DFT results

1. tetragonal MgScNO (space group P4/mmm, #123), at a pressure of 10 GPa: HSE06 hybrid DFT calculated band gap 1.90 eV
2. tetragonal HfSbBi (space group P4/nmm, #129): r2SCAN meta-GGA calculated band gap 0.00 eV
3. orthorhombic Al3InSi2O10 (space group Pnn2, #34), keeping the Al3GaSi2O10 lattice: r2SCAN0 calculated band gap 7.30 eV
4. cubic NiCu (space group Pm-3m, #221): DFT-LDA calculated band gap 0.00 eV
5. trigonal rubidium hexachlorostannate (space group P-3m1, #164): WC calculated band gap 2.67 eV; vs experiment: Rb2SnCl6 (Fm-3m): optical gap 4.42 eV (powder, diffuse reflectance)
6. rhombohedral Sr2Au3Ge (space group R-3m, #166): HSEsol calculated band gap 0.00 eV
7. Cd2HgS2Te (space group Imm2): HSE06 hybrid DFT calculated band gap 0.89 eV
8. tetragonal NiInSn (space group I4/mmm, #139): HSE12s calculated band gap 0.00 eV
9. monoclinic Li5CuO4 (space group C2/m, #12), under biaxial strain of -1% in the (100) plane: TASK calculated band gap 1.57 eV
10. Ti3ReAu2 (space group P4/mmm): PBEsol+SOC calculated band gap 0.00 eV
11. trigonal In2GaTeSe2 (space group P3m1, #156): HISS calculated band gap 1.06 eV
12. rhombohedral Ga2AlB2N5 (space group R3m, #160): DFT (PBEsol) calculated band gap 2.75 eV
13. tetragonal MgCu2GeSe4 (space group I-42m, #121), uniaxial [001] strain of -3%: evGW0@r2SCAN calculated band gap 1.01 eV
14. monoclinic Y3GeTe2 (space group C2/m, #12): HSE06 hybrid DFT calculated band gap 0.00 eV
15. orthorhombic Ga3AlPAs3 (space group Pmm2, #25): DFT-LDA calculated band gap 1.03 eV
16. rhombohedral Rb2BrI (space group R-3m, #166): HSE06 hybrid DFT calculated band gap 4.76 eV